Calculated properties

compound & symmetry & system & functional & remark & highest Γ-point phonon frequency [cm⁻¹] & lab value \\
\hline
cubic Zr$_3$SiC & Pm-3m, no. 221 & - & hybrid DFT (HSE06) & without LO-TO splitting & 595 & - \\
trigonal CV$_2$ & P-3m1, no. 164 & +2.4% uniaxial strain along [11-20], other dimensions held & DFT (LDA) & without LO-TO splitting & 714 & - \\
lithium niobate-type TiMgO$_3$ & - & - & PET-OMat-S (machine-learned potential) & without LO-TO splitting & 766 & TiMgO3 (R-3): highest zone-centre phonon 714 cm⁻¹ (powder, 293 K, Raman spectroscopy) \\
cubic Cu$_4$AuZr & F-43m, no. 216 & +1.6% biaxial strain in the (111) plane & DFT (r2SCAN) & without LO-TO splitting & 317 & - \\
hexagonal CdSrOTe & P6$_3$mc, no. 186 & - & r2SCAN+D3(BJ)-ATM & without LO-TO splitting & 519 & - \\
hexagonal ScYCO & P6$_3$mc, no. 186 & on the lattice of YAlCO & DFT (r2SCAN) & without LO-TO splitting & 762 & - \\
tetragonal FeTa$_5$ & P4/mmm, no. 123 & +2.4% biaxial strain in the (100) plane & PET-OMat-S (machine-learned potential) & without LO-TO splitting & 210 & - \\
monoclinic Al$_2$In$_4$NSbAs$_4$ & Pm, no. 6 & +1.5% uniaxial strain along [100], other dimensions held & PET-MAD-S 1.6 (machine-learned potential) & without LO-TO splitting & 482 & - \\
tetragonal zircon VBiO$_4$ & - & +1.6% uniaxial strain along [100], other dimensions held & DFT (r2SCAN) & without LO-TO splitting & 867 & unstrained VBiO4 (I41/amd): highest zone-centre phonon 858 cm⁻¹ (Raman) \\
tetragonal CsMgRbF$_4$ & I4mm, no. 107 & - & SevenNet-l3i5 (machine-learned potential) & without LO-TO splitting & 414 & - \\
trigonal Al$_4$YIn & P-3m1, no. 164 & - & DFT (PBEsol) & without LO-TO splitting & 385 & - \\
tetragonal SnCdNaCsS$_4$ & I-4, no. 82 & - & revPBE0+SOC & without LO-TO splitting & 351 & - \\
monoclinic CaSb$_2$S$_3$O & Cm, no. 8 & on the lattice of CaIn2S3O & DFT (r2SCAN) & without LO-TO splitting & 465 & - \\
ScAgCd2 & Fm-3m & +1.6% biaxial strain in the (111) plane & HSEsol & without LO-TO splitting & 219 & - \\
monoclinic NbGaO$_4$ & C2/m, no. 12 & +4.5% biaxial strain in the (010) plane & DFT (r2SCAN) & without LO-TO splitting & 862 & - \\
monoclinic ZrHf$_2$S$_2$Se$_4$ & C2/m, no. 12 & - & HSE06+D3(BJ) & without LO-TO splitting & 321 & - \\